Computed values

rhombohedral Ru-Co-Al compound RuCoAl4 (R-3m, #166); DFT-PBEsol; DOS within ~0.2 eV of EF: 0.504 states/eV per atom
HfNbO4 (Pmmn), (010) surface, 3.6 Å film; DFT (r2SCAN); work function Φ: 3.29 eV
NbWTe2S2, sheet; PW91; work function Φ: 4.91 eV
Co-Ni-Al compound CoNiAl2, (110) film, about 10 Å thick, with Mn for the outermost Al; DFT-PBEsol; calculated energy gap: 0.00 eV
InAlP2 (R3m), (11-20) surface, 9.9 Å film; DFT (r2SCAN); avg. NN distance rNN: 2.411 Å; distance between the top and bottom atomic planes of the slab: 8.855 Å; shortest nearest-neighbor distance: 2.301 Å
monoclinic In2SiGeO7 (Cm, #8); DFT-PBEsol; G_VRH: 51.96 GPa; modulus of elasticity (Hill average): 137.9 GPa; maximum zone-centre vibrational frequency of the computational cell: 1061 cm-1; energy of mixing ΔE_mix (reference states: In2Si2O7 and In2Ge2O7, both in space group C2/m): 3.881 meV per atom; VRH Poisson's ratio: 0.327; longitudinal sound speed in the polycrystalline material: 6.141 km/s
r-BN (R3m), sheet, 2 layers; hybrid DFT (HSE06); calculated energy gap: 5.71 eV [expt.: BN (R3m): optical gap 6.15 eV (film, 1 layer, 4 K, deep-UV reflectance contrast)]
Nb3SnS8 (Imm2); PBE+D3(BJ) (remark: doubtful); DOS within ~0.4 eV of EF: 0.572 states/eV per atom
ordered GaSe0.75S0.25, Se(Ga)[0] defect (site 4 of 4) in a sheet, 32-atom cell; DFT (r2SCAN) (remark: doubtful); EA: 5.32 eV
orthorhombic La4N2Se3 (100) surface (Pnnm, #58), 14.4 Å film; HSEsol; calculated Eg^dir: 1.149 eV
trigonal ordered Cd0.5Zn0.5S (11-20) surface (P3m1, #156), 3.9 Å film; PBE+D4; calculated Eg^dir: 2.756 eV
rhombohedral ScInO3 (scandium indium oxide) (R32, #155), Hg(In) defect, 1 in 8; DFT-PBE; cell length a: 5.471 Å; unit-cell edge length c: 14.67 Å; average distance from the dopant site to its 6 nearest neighbors: 2.354 Å; volume change per atom: 0.982 %
tetragonal MgTaNbO6 (magnesium tantalum niobium oxide) (P4_2nm, #102), (100) face, 7.2 Å film; DFT-PBEsol; E_vac − E_VBM: 7.99 eV
trigonal GaAl2BSb4 (P3m1, #156), Ge(Al) defect (site 1 of 2), 1 in 8; DFT-PBE (remark: doubtful: it includes the strain energy of another functional's geometry); ΔE_sub: 1.00 eV
orthorhombic PtNiSi2 (platinum nickel silicide) (Pmc2_1, #26), (010) face, 17.3 Å film; DFT-PBEsol; work function Φ: 4.78 eV
trigonal Rb4IrAuC4 (rubidium iridium gold carbide) (P-3m1, #164), (11-20) face, 8.3 Å film; DFT-PBE; E_vac − E_VBM: 2.17 eV
YInO3 (Pm); SevenNet-0 (machine-learned potential); maximum zone-centre vibrational frequency of the computational cell: 600.8 cm-1
hexagonal RbScO2 (rubidium scandium oxide) (P6_3/mmc, #194), (11-20) face, 4.9 Å film; SevenNet-l3i5 (machine-learned potential); surface energy γ: 0.79 J m⁻²
tetragonal Cd2ZnTe3 (cadmium zinc telluride) (I-4m2, #119), (100) face, 9.0 Å film; LDA+U (remark: doubtful: it includes the strain energy of another functional's geometry); surface energy γ: 0.37 J m⁻²
orthorhombic TiSiO4 (010) surface (Cmmm, #65), 12.5 Å film; DFT (LDA); surface energy γ: 1.29 J m⁻²
orthorhombic BaSrCoNiO5 (Pmmm, #47); SevenNet-0 (machine-learned potential); G_VRH: 38.92 GPa; modulus of elasticity (Hill average): 104.0 GPa; maximum zone-centre vibrational frequency of the computational cell: 543.6 cm-1; VRH Poisson's ratio: 0.336; longitudinal sound speed in the polycrystalline material: 5.223 km/s; shear sound speed (polycrystalline): 2.595 km/s
hexagonal TiPdGe (titanium palladium germanide) (P-62m, #189); DFT-PBE; cell length a: 6.651 Å; unit-cell edge length c: 3.727 Å; mass per unit volume: 7.918 g cm⁻³; avg. NN distance rNN: 2.583 Å; shortest nearest-neighbor distance: 2.498 Å [expt.: a = 6.603, c = 3.7 Å (293 K, diffraction)]
cubic La2Zr2O7 (lanthanum zirconium oxide) (Fd-3m, #227); DFT-PBE; volume per atom: 14.5 Å3/atom [expt.: volume 14.35 Å³/atom (diffraction)]
rock-salt ZrC (Fm-3m), (001) surface, 4.7 Å film; DFT-PBE (remark: doubtful); DOS within ~0.2 eV of EF: 0.108 states/eV per atom